WC run on zinc-blende MgSe finished: formation energy from the elements = -1.23 eV/atom [observed: MgSe (Fm-3m): formation enthalpy -293 kJ/mol (powder, tabulated experimental enthalpy)]
PET-OMat-S (machine-learned potential) run on AlGaNSb (space group Pmc21) finished: formation energy from the elements = -0.22 eV/atom
PBE+D3(BJ) run on Pt3S2Se6Ta (space group Pm) finished: formation energy from the elements = -0.47 eV/atom
DFT (LDA) run on Hf2S7SeSn2 (space group P3m1) (remark: doubtful: it includes the strain energy of another functional's geometry) finished: formation energy from the elements = -1.07 eV/atom
MACE-MPA-0 (machine-learned potential) run on In4NPSb2 (space group R3m) finished: formation energy from the elements = 0.12 eV/atom
PW91 run on HfMoO5 (space group Pm) (remark: doubtful: it includes the strain energy of another functional's geometry) finished: formation energy from the elements = -2.53 eV/atom
DFT (PBE) run on MoN2Ti (space group P-3m1) finished: formation energy from the elements = -0.99 eV/atom
DFT (PBEsol) run on Au7Fe (space group Fm-3m) (remark: not the ground state) finished: formation energy from the elements = 0.12 eV/atom